Within HSE12s, TaNi2In (Fm-3m) is found to have a lowest optical-branch frequency at the BZ center (negative for an imaginary mode) of 154.7 cm-1.
Within DFT-r2SCAN, Nb6Pt3CuNi2 (C2/m) (pressurized to 10 GPa) is found to have a computed band gap of 0.00 eV.
Within BEEF-vdW, AgIn2Au (I4mm) is found to have an atomic volume of 24.0 Å^3/atom.
ZrPd2O6 (P-31m) was studied in mBJ (remark: doubtful), where its directional harmonic mean hole mass ⟨1/mh*⟩⁻¹ equals 1.503 mₑ.
Measurements on GaAl2N3 (alloy, P63mc) find a band gap of 4.87 eV (film, optical transmittance and reflectance). GaAl2N3 (Immm) (under uniaxial strain of -1.6% in the [010] direction) was studied in MN12-SX, where its computed Eg (direct) equals 4.590 eV.
Within rMS-RPBEl, C11b Ti2Pd is found to have an average DOS within approximately ±0.2 eV of the Fermi level of 0.610 states/eV per atom and a mean Fermi speed of 4.355 10⁵ m/s.
Within DFT-HSE06, Ga2STe2 (Imm2) (pressurized to 6 GPa) is found to have a computed band gap of 1.65 eV.
Experimentally, unstrained As (R-3m) has a highest zone-centre phonon of 255.7 cm⁻¹ (single crystal, Raman scattering at room temperature). Within DFT (LDA), gray As (under uniaxial strain of -3% in the [11-20] direction) (remark: without LO-TO splitting) is found to have a highest-frequency Γ mode without LO–TO splitting of 235 cm-1.
zinc-blende AlAs (F-43m) (+1.5% shear strain between [001] and [110]) was studied in DFT (LDA), where its E_strain equals 0.851 meV/atom and its shear stress equals 0.800 GPa.
Within PET-OMAD-S (machine-learned potential), Ge2SnTe4 (C2/m) is found to have an atomic volume of 28.8 Å^3/atom.
MgNb2Rh3 (P4/mmm) was studied in rSCAN, where its average DOS within approximately ±0.2 eV of the Fermi level equals 0.870 states/eV per atom.
Within DFT-PBEsol, MgYZn2Pb (I-4m2) is found to have an atomic volume of 21.1 Å^3/atom.
Within PET-MAD-S 1.6 (machine-learned potential), rock-salt InAs (under uniaxial strain of -1.5% in the [110] direction) is found to have a lowest optical-branch frequency at the BZ center (negative for an imaginary mode) of 105.3 cm-1.
NaRhSe2 (R3m) was studied in DFT-PBEsol, where its effective mass of electrons equals 0.25 mₑ.
Cs4Na2PAs (P-6m2) was studied in DFT-PBEsol, where its bulk elastic modulus equals 11 GPa.
InGaAl4P2As4 (Cm) was studied in AM05, where its atomic volume equals 22.9 Å^3/atom.
Au3Li (P4/mmm) was studied in vdW-DF-cx (remark: doubtful), where its mean Fermi speed equals 9.995 10⁵ m/s.
TiGaSi (Cmcm) (+1.2% biaxial strain in the (001) plane) was studied in HISS, where its atomic volume equals 14.9 Å^3/atom.
Within MACE-MPA-0 (machine-learned potential), Rb2SBr4I2 (C2/m) (remark: without LO-TO splitting) is found to have a highest-frequency Γ mode without LO–TO splitting of 250 cm-1.
Within vdW-DF-cx, LaAu2ZnGa (I-4m2) (remark: doubtful: it relaxed to a cell whose proportions differ from the given one's by over 8%; without LO-TO splitting) is found to have a highest-frequency Γ mode without LO–TO splitting of 183 cm-1.
3C-SiC (F-43m) (+4.5% biaxial strain in the (111) plane, other dimensions held) was studied in PET-OMat-S (machine-learned potential), where its E_strain equals 66.86 meV/atom and its mean biaxial stress (tension positive) equals 20.51 GPa.
Within PET-MAD-S 1.6 (machine-learned potential), AgCu2Pt (Ama2) is found to have a lowest optical-branch frequency at the BZ center (negative for an imaginary mode) of 55.00 cm-1.
As measured, KNO2 (Cm) has a formation enthalpy of -370.2 kJ/mol, or -0.9592 eV/atom (monoclinic, 298 K). KNO2 (Cm) was studied in DFT-PBEsol, where its ΔHf equals -1.02 eV atom⁻¹.
Li2HfZnIn2 (I4mm) was studied in DFT-PBEsol, where its longitudinal wave velocity of the polycrystalline aggregate equals 3.740 km s⁻¹, its polycrystalline shear wave velocity equals 2.237 km s⁻¹ and its ΘD (elastic) equals 283.8 K.